Q: What does r2SCAN give for the (001) surface of Hf3CuN [Cmcm]?
A: The surface energy σ is 2.30 J/m².

Measurements on Lu (P63/mmc) find a cohesive energy of 102.2 kcal/mol, or 4.432 eV per atom. Measurements on Lu (hexagonal, P63/mmc) find a density of 9.84 g/cm³ (298 K).
Task: estimate the r2SCAN+rVV10 result for hcp Lu (NM calculation).
Answer: density 10.21 g/cm³, E_coh 4.56 eV/atom and density of states at the Fermi energy 1.604 per eV per atom

Q: What does the study of adsorption in HSE06+D4 (starting from r2SCAN's structures) give for the (001) facet of Nb₄MoC₄ [I4/m]?
A: The H adsorption energy (HSE06+D4) is -0.88 eV, the N adsorption energy (HSE06+D4) is -1.96 eV and the E_ads(H) − E_ads(N) (HSE06+D4) is 1.082 eV.

Q: What does r2SCAN+U give for MgSn(BO₃)₂ [R-3]?
A: The net magnetic moment μ is 0.00 μB/atom.

Q: What does r2SCAN give for Ba₈In₆O₁₇ [C2/m]?
A: The bulk modulus K is 87 GPa.

Q: What does r2SCAN give for Ir₂Si₃ [P6₃/mmc]?
A: The density is 10.24 g/cm³, the E_hull (compound itself excluded from the hull) is 111 meV/atom, the E_coh is 6.22 eV/atom and the density of states at the Fermi energy is 0.29 per eV per atom.

Q: What does r2SCAN+U give for Gd3FeO6 [Cmc21]?
A: The bulk modulus K is 143 GPa.

Task: estimate the r2SCAN+rVV10 result for wurtz-stannite Cu₂HgSiS₄.
Answer: Wulff-averaged surface energy 0.492 J/m² and ΔEf (5 nm particle) -0.421 eV/atom

Task: estimate the r2SCAN+rVV10 result for CaIn₂Te₄ [I-4].
Answer: net magnetic moment μ 0.00 μB/atom

Q: What does HSE06 give for Zn₂SiSe₄ [I-4]?
A: The calculated direct band gap is 2.77 eV and the calculated Eg^SOC is 2.64 eV.

Task: estimate the r2SCAN result for the (321) facet of Fe₇Co [Im-3m].
Answer: surface energy σ 2.70 J/m²

Q: What does HSE06 give for Be₂GeSiN₄ [Pmn2₁]?
A: The calculated E_gap is 5.88 eV.

Q: What does r2SCAN+rVV10 give for C₂Te₂F₆ [P2₁/c]?
A: The net magnetic moment μ is 0.00 μB/atom.

In the lab, BiFeO3 (R3c) shows an ordered moment of 4.11 μB (rhombohedrally distorted perovskite, single crystal, for Fe). In the lab, BiFeO3 (rhombohedral R3c) shows a saturation magnetisation of 0.0149 T (film, 298 K, weak ferromagnetism, maximum field 30 kOe, substrate contribution subtracted, magnetic hysteresis loop).
Task: estimate the r2SCAN+U result for R-phase BiFeO₃.
Answer: maximum local magnetic moment 3.90 Bohr magnetons, saturation magnetic polarisation Js 0.00 T and ferromagnetic stabilization energy relative to the lowest competing magnetic order -210 meV per magnetic atom

Task: estimate the r2SCAN+U result for Na₄CoO₃ [Cc].
Answer: E_f(V_O) at the surface 3.34 eV

Task: estimate the HSEsol result for Sr₈Hg₇CdS₁₆ [P-1].
Answer: formation enthalpy -1.28 eV/atom